Calculated properties

compound & symmetry & case & method & remark & result & experimental value \\
\hline
tetragonal Zn3STe2 & I-4m2 & - & PBEsol+D3 & - & hole mass (harmonic mean over directions) 0.240 m_e; shear modulus (Hill average) 24.09 GPa; Young's modulus (Hill average) 65.11 GPa; elastic constant C11 109.3 GPa; elastic constant C12 44.04 GPa & - \\
cubic Ba3SrCl8 & Pm-3m & - & GGA-PBEsol & - & formation energy -2.62 eV per atom & - \\
rhombohedral NaYS2 (sodium yttrium sulfide) & R-3m & - & GGA-PBEsol & - & lattice constant a 3.935 Å; lattice constant c 19.76 Å; density 3.308 g/cm³; mean distance to the nearest neighbour 2.766 Å & a = 3.968, c = 19.89 Å (powder, diffraction) \\
NaCl-type strontium monosulfide & - & at p = 1 GPa & GGA-PBEsol & - & bulk modulus 58 GPa & SrS (Fm-3m) at ambient pressure: bulk modulus 58 GPa (powder) \\
AlAs (aluminium arsenide) & - & +4.5% [001] uniaxial strain, lateral dimensions fixed & GGA-PBEsol & without LO-TO splitting & highest zone-center phonon frequency 337 cm⁻¹ & unstrained AlAs (zinc blende, F-43m): highest zone-centre phonon 363 cm⁻¹ (Raman) \\
hexagonal CaCu5 & P6/mmm & - & AM05 & - & density of states within about 0.2 eV of the Fermi level 0.424 states/eV per atom & - \\
B11 TiAu & - & - & GGA-PBEsol & - & resistivity at 300 K 15.5 μΩ cm & - \\
hexagonal Mo2SbP & P-6m2 & at the lattice parameters of Mo2AsP & r²SCAN & - & density of states within about 0.2 eV of the Fermi level 0.466 states/eV per atom; mean Fermi velocity 5.532 10⁵ m/s; Drude plasma energy (mean over directions) 5.329 eV; Drude plasma energy (in the basal plane) 4.962 eV; Drude plasma energy (along c) 5.995 eV; resistivity times mean free path, ρλ (mean over directions) 10.52 10⁻¹⁶ Ω m² & - \\